compound  symmetry  system  method  remark  magnetic moment per atom [Bohr magnetons per atom]  measured
tetragonal NbRu2PbO6  P4/mmm  -  HSE06  doubtful  0.10  -
trigonal NiCoRu  P3m1  biaxially strained by +3% in the (0001) plane, cell otherwise fixed  PBEsol  doubtful  0.62  -
hexagonal Sn2Fe3Mn3  P-6m2  biaxially strained by +1% in the (0001) plane, cell otherwise fixed  PBEsol  -  1.40  -
Fe2Pt  R32  on the lattice of Ru2Pt  WC  -  1.94  -
tetragonal NiCdCs2F6  P4/mmm  -  r2SCAN  -  0.00  -
orthorhombic Pd4Gd3As4  Pmmm  -  PBE+U  -  1.96  -
cubic Al16Ni7Ti6  Fm-3m  -  PBE  -  0.00  -
hexagonal NiPd  P-6m2  biaxially strained by +2.25% in the (10-10) plane, cell otherwise fixed  PBEsol  -  0.55  -
tetragonal AlNiCo  I4mm  +3% axial strain in the [110] direction  PBEsol  -  0.41  -
calcite-type FeCO3  -  biaxial ε_∥ = -1.6%, (0001) plane  PBE  -  0.80  -
BaFe2HfO6  P4/mmm  -  PBEsol  -  0.41  -
hexagonal MnPtGa  P63/mmc  spins alternating (0001) planes  PBE  -  0.00  MnPtGa (Ni2In type, P63/mmc): saturation moment per atom = 1.05 μB (powder, magnetometry)
perovskite CrSrO3  -  -  WC  -  0.00  -
tetragonal In2Ni8CoLa  P4/mbm  -  PBE  -  0.28  -
tetragonal Au7Fe  I4/mmm  +2% strain along the [110] axis, no transverse cell relaxation  PBEsol  -  0.00  -
tetragonal Mo3ZnLa2O10  I-4m2  -  PBE  -  0.09  -
orthorhombic Cu2NiCo  Pmm2  -  LDA  -  0.50  -
tetragonal FeLiO2  I41/amd  -  PBE  -  0.00  -
cubic Pd2HoCa  Fm-3m  biaxial ε_∥ = +3%, (001) plane  PBE  not the ground state  0.90  -
tetragonal Co2LaCeSi2  P4mm  biaxial ε_∥ = +1%, (001) plane  LDA  -  0.04  -
FePtNi2  C2/m  -  optB86b-vdW  -  1.10  -
monoclinic CrMn2Ca3O8  P21  -  PBE+U  -  0.71  -
orthorhombic FeScF5  Cmcm  -  PBE+U  -  0.00  -
monoclinic Co3LiO6  C2/m  -  vdW-DF-C09  -  0.20  -
tetragonal ZrCr2CN2  I4mm  biaxial ε_∥ = -2.4%, (001) plane  r2SCAN  -  0.86  -
trigonal CuPtCo  P3m1  same cell size and shape as CoAgCu  optB88-vdW  -  0.00  -
rhombohedral Co3Fe3S8  R-3m  biaxial ε_∥ = -1.5%, (0001) plane  LDA  -  0.25  -
cubic Cr2MgTe4  Fd-3m  at 5 gigapascals  PBE  -  0.86  -
monoclinic Bi2Co3S2  C2/m  -  PBE  -  0.14  -
hexagonal Ni2K3F9  P63/mmc  -  r2SCAN  -  0.14  -
tetragonal Ni3Pt3FeMn  P4mm  -  PBE  -  1.19  -
orthorhombic FeMn3La4Si4  Pmm2  biaxial ε_∥ = +3%, (001) plane  PW91  -  0.36  -